compound & symmetry & system & functional & remark & result & experimental value \\
\hline
AuLaOS & Cmme & - & DFT-PBEsol & - & m_e* 0.30 m₀ & - \\
Zr2NbB6 & P6/mmm & - & DFT-r2SCAN & - & mean atomic volume 9.9 Å³/atom & - \\
AlAsBGa2N3 & Pm & - & DFT-HSE06 & doubtful: the cell and its end members may not have kept one structure & ΔE_mix vs. Pm Ga3AlN3As and Pm B3AlN3As -111.7 meV atom⁻¹ & - \\
Hg2S2Se3Zn3 & R3m & - & PBE0 & - & calculated E_g^dir 1.400 eV & - \\
Mo2PSi & P4mm & - & HSE12s & - & mean atomic volume 13.5 Å³/atom & - \\
NbAs & I41md & - & TASK & - & calculated band-gap energy 0.00 eV & band gap = 0 eV (a metal, no gap) \\
NaInSe2 & P-3m1 & -2% biaxial strain in the (0001) plane & DFT-r2SCAN & - & a 3.901 Å; lattice constant c 7.127 Å; crystallographic density D_x 5.229 g cm⁻³; avg. NN distance r_NN 2.814 Å; minimum first-shell distance around In 2.751 Å; longest In bond length in the first coordination shell 2.751 Å & - \\
Pb2SnTe4Zn & P4mm & - & vdW-DF3-opt2 & - & mean atomic volume 31.4 Å³/atom & - \\
InTi2 & P63/mmc & - & r2SCAN+D3(BJ) & - & calculated band-gap energy 0.00 eV & - \\
SnGe5C2 & Cmm2 & - & DFT-PBEsol & without LO-TO splitting & top zone-centre optical mode 531 cm⁻¹ & - \\
P4SbY5 & Immm & - & DFT-PBEsol & - & DOS within ~0.2 eV of E_F 0.142 states/eV per atom & - \\
germanium disulfide & I-42d & at 2 GPa & DFT-HSE06 & - & calculated band-gap energy 3.46 eV & GeS2 (amorphous) at ambient pressure: optical gap = 3.07 eV \\
CFe3Pd & Pm-3m & - & DFT-r2SCAN & - & lowest zone-centre optic mode frequency (negative when imaginary) 149.2 cm⁻¹ & - \\
CrB-type yttrium monosilicide & - & +0.8% uniaxial strain along [100] & DFT-PBEsol & - & mean atomic volume 21.1 Å³/atom & - \\
Al3InP4 & R3m & on the lattice of InAl3As4 & DFT-HSE06 & - & calculated band-gap energy 2.15 eV & - \\
AsBaClMg & P4/nmm & - & DFT-PBEsol & - & lowest zone-centre optic mode frequency (negative when imaginary) 54.43 cm⁻¹; mean electronic dielectric constant ε_∞ 6.800; isotropically averaged refractive index n(λ → ∞) 2.608; linear birefringence (e-ray index minus o-ray index) -0.320 & - \\